First-principles data

Li3N in P6/mmm / PBE (remark: doubtful) / ⟨ε∞⟩ 5.874 / directionally averaged long-wavelength refractive index 2.424; vs expt.: refractive index = 2.12 (at 589 nm)
LiTaS3 in R3c, No. 161 / r²SCAN+rVV10 (remark: doubtful: it includes the strain energy of another functional's geometry) / ΔHf -1.21 eV/atom
purple plague (AuAl2) in Fm-3m, -0.8% uniaxial strain along [001] / PBEsol / near-Fermi-level density of states (DOS, window half-width ≈ 0.2 eV) 0.300 states/eV per atom / Fermi-surface average of vF 11.01 10⁵ m/s / total energy per atom referenced to zero strain 0.260 meV atom⁻¹ / σ (uniaxial, tension positive) -0.621 GPa
NiCo3Si8 in R-3m, No. 166, at p = 4 GPa / LDA / volume 12.1 Å3/atom
Hf3SnC2 in P-3m1, No. 164 / PET-OMat-S (machine-learned potential) (remark: without LO-TO splitting) / maximum zone-center phonon frequency (no LO-TO splitting) 1108 cm⁻¹
bcc bismuth / SCAN / near-Fermi-level density of states (DOS, window half-width ≈ 0.2 eV) 0.621 states/eV per atom / Fermi-surface average of vF 14.07 10⁵ m/s
WMo2ReS8 in Pmm2, No. 25, uniaxial strain ∥ [001]: +1.5% / optB88-vdW / volume 18.6 Å3/atom
Ta2O5 in Pmmn, +0.75% biaxial strain in the (100) plane / PBE / volume 14.3 Å3/atom; vs expt.: unstrained Ta2O5 (Pmmm): volume = 12.73 Å³/atom (diffraction)
rock-salt zinc oxide in Fm-3m, No. 225 / AM05 / electron effective mass m* 0.16 m₀; vs expt.: ZnO (phase not stated): electron mass = 0.24 m_e (single crystal, bare mass, above LO phonon frequency, Faraday effect)
AuTa in P4/mmm, No. 123 / CHGNet 0.3.0 (machine-learned potential) / Hill-averaged shear modulus GH 22.38 GPa / VRH Young's modulus 64.50 GPa / second-order elastic constant C11 212.8 GPa / second-order elastic constant C12 162.1 GPa / second-order elastic constant C13 174.3 GPa / second-order elastic constant C33 194.7 GPa
1T-titanium diselenide in P-3m1, No. 164, at p = 1.5 GPa / LDA / near-Fermi-level density of states (DOS, window half-width ≈ 0.2 eV) 0.343 states/eV per atom / Fermi-surface average of vF 3.891 10⁵ m/s
SnWTe4 in P-6m2, No. 187 / r²SCAN+rVV10 / theoretical band gap 0.00 eV
InAlPAs in R3m / HSE06@PBE / theoretical smallest direct gap 1.505 eV
Bi8Se3S in P3m1, No. 156 / r²SCAN+D3(BJ) / lattice parameter a 4.194 Å / lattice parameter c 23.99 Å / crystal density 8.818 g/cm3 / average nearest-neighbor distance 2.985 Å
Pb4Ge3Sn in P3m1, No. 156 / PBEsol / ΔHf 0.28 eV/atom
SrCaTi2O6 in P4mm, No. 99 / MACE-MPA-0 (machine-learned potential) / ΔHf -3.27 eV/atom